BiSb3Se2Te3S in Cm was studied in PET-OMAD-S+D3(BJ) (machine-learned potential), where its volume per atom equals 27.3 Å³/atom.
Within SevenNet-l3i5 (machine-learned potential), trigonal SnCa9Ge2O3 in No. 164 is found to have a volume per atom of 21.8 Å³/atom.
Within DFT (PBEsol), cubic ordered ZnSe0.75S0.25 in No. 215 is found to have a volume per atom of 21.6 Å³/atom.
rutile CrO2 in P42/mnm was studied in DFT (PBEsol), where its volume per atom equals 9.3 Å³/atom. In experiments on it, the volume is 9.50 Å³/atom (diffraction).